[PET-OMat-S (machine-learned potential)] Pt5Lu in P6/mmm: shear modulus (Hill average) = 69.81 GPa, Young's modulus (Hill average) = 186.2 GPa, elastic constant C11 = 271.3 GPa, elastic constant C12 = 154.6 GPa, elastic constant C13 = 121.2 GPa, elastic constant C33 = 342.2 GPa
[PET-MAD-S 1.6 (machine-learned potential)] NbSiC2 in P63mc: shear modulus (Hill average) = 80.10 GPa, Young's modulus (Hill average) = 211.5 GPa, elastic constant C11 = 320.4 GPa, elastic constant C12 = 76.65 GPa, elastic constant C13 = 173.0 GPa, elastic constant C33 = 298.8 GPa
[MACE-MPA-0 (machine-learned potential)] Cr3W4 in C2/m: shear modulus (Hill average) = 124.3 GPa, Young's modulus (Hill average) = 328.3 GPa
[PET-OMAD-S (machine-learned potential)] Zn4KAs3 in P4/mmm: shear modulus (Hill average) = 16.72 GPa, Young's modulus (Hill average) = 43.42 GPa, elastic constant C11 = 90.20 GPa, elastic constant C12 = 15.21 GPa, elastic constant C13 = 18.46 GPa, elastic constant C33 = 49.69 GPa
[PET-MAD-S 1.6+D3(BJ) (machine-learned potential)] cubic pyrochlore AgSbO3: shear modulus (Hill average) = 69.98 GPa, Young's modulus (Hill average) = 180.4 GPa, elastic constant C11 = 222.7 GPa, elastic constant C12 = 102.7 GPa, elastic constant C44 = 77.54 GPa, Poisson's ratio (Hill average) = 0.289
[SevenNet-l3i5 (machine-learned potential)] ordered Ge1.5Sn1.5N4 in R-3m: shear modulus (Hill average) = 102.8 GPa, Young's modulus (Hill average) = 259.1 GPa, elastic constant C11 = 317.4 GPa, elastic constant C12 = 107.9 GPa, elastic constant C13 = 104.9 GPa, elastic constant C33 = 356.1 GPa
[PET-OMat-S (machine-learned potential)] Heusler MnRh2Sn in Fm-3m: shear modulus (Hill average) = 33.75 GPa, Young's modulus (Hill average) = 94.87 GPa, elastic constant C11 = 171.7 GPa, elastic constant C12 = 164.4 GPa, elastic constant C44 = 95.85 GPa, Poisson's ratio (Hill average) = 0.405
[SevenNet-l3i5 (machine-learned potential)] Al8IrCoRh2Ru4 in Cmmm: shear modulus (Hill average) = 70.50 GPa, Young's modulus (Hill average) = 190.9 GPa
[DFT-PBE] sphalerite (ZnS): shear modulus (Hill average) = 32.92 GPa, Young's modulus (Hill average) = 85.10 GPa, elastic constant C11 = 95.30 GPa, elastic constant C12 = 54.96 GPa, elastic constant C44 = 45.71 GPa [experiment: shear modulus = 32.3 GPa (sphalerite, isotropic polycrystalline average), Young's modulus = 74 GPa (polycrystal, standard CVD), C11 = 98.1 GPa (zinc blende), C12 = 64.6 GPa (sphalerite, single crystal, 298 K), C44 = 44.3 GPa (zincblende)]
[PET-OMat-S (machine-learned potential)] FeRuLa2Si2 in P-4m2: shear modulus (Hill average) = 34.06 GPa, Young's modulus (Hill average) = 85.85 GPa, elastic constant C11 = 155.9 GPa, elastic constant C12 = 56.43 GPa, elastic constant C13 = 30.59 GPa, elastic constant C33 = 60.16 GPa
[DFT-PBEsol] SnMgN2 in R3m: shear modulus (Hill average) = 54.36 GPa, Young's modulus (Hill average) = 142.0 GPa, elastic constant C11 = 225.1 GPa, elastic constant C12 = 89.92 GPa, elastic constant C13 = 60.40 GPa, elastic constant C33 = 230.5 GPa
[DFT-PBEsol] ZnSe, same cell size and shape as ZnS: shear modulus (Hill average) = 24.68 GPa, Young's modulus (Hill average) = 69.43 GPa, elastic constant C11 = 142.2 GPa, elastic constant C12 = 114.7 GPa, elastic constant C44 = 36.51 GPa [experiment: unstrained ZnSe (cubic, F-43m): Young's modulus = 67.2 GPa]
[PET-OMAD-S (machine-learned potential)] Hf2Ca2SiCl5 in Immm: shear modulus (Hill average) = 18.83 GPa, Young's modulus (Hill average) = 49.35 GPa
[MACE-MPA-0 (machine-learned potential)] La2CuGa in P4/mmm: shear modulus (Hill average) = 20.49 GPa, Young's modulus (Hill average) = 53.83 GPa, elastic constant C11 = 67.75 GPa, elastic constant C12 = 33.97 GPa, elastic constant C13 = 41.67 GPa, elastic constant C33 = 63.89 GPa
[GFN1-xTB (tight binding)] Cu: shear modulus (Hill average) = 20.13 GPa, Young's modulus (Hill average) = 55.26 GPa, elastic constant C11 = 89.14 GPa, elastic constant C12 = 63.76 GPa, elastic constant C44 = 27.44 GPa [experiment: shear modulus = 48 GPa (bulk), Young's modulus = 130 GPa (fcc, 298 K), C11 = 170 GPa (fcc), C12 = 123.9 GPa (single crystal, 293 K, adiabatic), C44 = 75.39 GPa (single crystal, 300 K)]
[PET-OMAD-S (machine-learned potential)] Cd5Se4Te in I-4m2: shear modulus (Hill average) = 14.38 GPa, Young's modulus (Hill average) = 39.28 GPa, elastic constant C11 = 73.44 GPa, elastic constant C12 = 30.96 GPa, elastic constant C13 = 43.22 GPa, elastic constant C33 = 58.72 GPa